| crystal | symmetry | case | functional | remark | volume per atom [Å3/atom] | lab value |
|---|---|---|---|---|---|---|
| rhombohedral Li₃Ni₃TeO₈ | No. 166 | - | SevenNet-0 (machine-learned potential) | - | 10.3 | - |
| galena (PbS) | Fm-3m | +4.5% uniaxial strain along [110] | PW91 | - | 27.4 | unstrained PbS (Fm-3m): volume 25.98 Å³/atom (200 K, diffraction) |
| monoclinic AgAlSb₄O₁₂ | No. 10 | - | PBEsol | - | 11.9 | - |
| cubic cesium lead chloride | - | at 2 GPa | PBE+D3(BJ) | - | 33.8 | CsPbCl3 (Pm-3m) at ambient pressure: volume 35.22 Å³/atom (diffraction) |
| orthorhombic tantala | No. 55 | - | PET-OMat-S (machine-learned potential) | - | 18.1 | Ta2O5 (Pmmm): volume 12.73 Å³/atom (diffraction) |
| elpasolite Rb₂KInF₆ | - | - | MACE-MPA-0 (machine-learned potential) | - | 20.1 | volume 18.78 Å³/atom (298 K, diffraction) |
| monoclinic La₃Se₄Br | No. 12 | - | PBEsol | - | 30.6 | - |
| trigonal SrSnI₂ | No. 164 | - | PBEsol | - | 37.6 | - |
| cubic ordered KTa₀.₅Nb₀.₅O₃ | No. 225 | - | SevenNet-0 (machine-learned potential) | - | 13.2 | - |
| hexagonal InC₆ | No. 191 | - | PBE | - | 16.1 | - |
| MgCr2O4 | Cmc21 | - | SevenNet-l3i5 (machine-learned potential) | - | 9.9 | MgCr2O4 (Fd-3m): volume 10.33 Å³/atom (diffraction) |
| orthorhombic LiCuInS₃ | No. 44 | at 6 GPa | PET-OMAD-S (machine-learned potential) | - | 16.8 | - |
| orthorhombic magnesium chromate | No. 63 | - | PBEsol | - | 12.1 | volume 11.78 Å³/atom (diffraction) |
| rhombohedral Pt₄Bi₇Sb | No. 146 | +1.6% biaxial strain in the (0001) plane | PBEsol | - | 25.3 | - |
| rhombohedral Li₄AgInSn₂ | No. 166 | -0.75% uniaxial strain along [11-20] | PET-OMat-S (machine-learned potential) | - | 18.6 | - |
| BaSrZr2O6 | Amm2 | - | r2SCAN | - | 14.6 | - |
| monoclinic ordered Mg₀.₁₂₅Zn₀.₈₇₅O | No. 8 | +2% uniaxial strain along [100] | rigid-ion Morse (force field) | - | 11.8 | - |
| monoclinic YScTa₂O₈ | No. 3 | +0.8% biaxial strain in the (001) plane | PBEsol | - | 12.2 | - |
| rhombohedral K₄InTaCl₁₂ | No. 166 | -1.5% biaxial strain in the (0001) plane | PBEsol | - | 27.4 | - |
| orthorhombic Ti₅Nb₅Ge₆ | No. 38 | +3.6% uniaxial strain along [100] | PBEsol | - | 16.8 | - |
| tetragonal ZnCuO₂ | No. 123 | - | MACE-MPA-0 (machine-learned potential) | - | 9.9 | - |
| rhombohedral PbSnSSe | No. 160 | - | LDA | - | 25.7 | - |
| 14H-SiC | P3m1 | -1.6% uniaxial strain along [1-100] | PBEsol | - | 10.2 | unstrained SiC (P3m1): volume 10.35 Å³/atom (diffraction) |
| cubic Ag₂HgSn | No. 216 | - | PET-MAD-S 1.6 (machine-learned potential) | - | 21.2 | - |
| SbFe7O12 | Cm | - | PBE+U | - | 10.9 | - |
| monoclinic ordered In₀.₅Ga₀.₅N | No. 8 | +1.2% biaxial strain in the (010) plane | GFN1-xTB (tight binding) | - | 15.1 | - |
| tetragonal NaBiTe₂ | No. 123 | - | PBEsol | - | 30.9 | - |
| hcp zinc | No. 194 | - | revTPSS | doubtful: it relaxed to a cell whose proportions differ from the given one's by over 8% | 13.2 | volume 15.21 Å³/atom (diffraction) |
| tetragonal BaSr₂Ru₃O₉ | No. 123 | - | SevenNet-0 (machine-learned potential) | - | 12.9 | - |
| rocksalt barium sulfide | No. 225 | - | PBE | - | 33.2 | volume 32.58 Å³/atom (diffraction) |
| rhombohedral ordered GaSe₀.₅S₀.₅ | No. 160 | - | PBEsol+D3(BJ) | - | 21.6 | - |
| hexagonal scandium monotelluride | No. 194 | +2% uniaxial strain along [0001] | AM05 | - | 24.8 | unstrained ScTe (P63/mmc): volume 24.71 Å³/atom (293 K, diffraction) |